When silicon carbide (P-6m2, No. 187) (+1.2% biaxial strain in the (0001) plane) is calculated with rev-vdW-DF2, the volume per atom is 14.1 Å³/atom. As measured, unstrained SiC (27-layer polytype, R3m) has a volume of 10.34 Å³/atom (diffraction).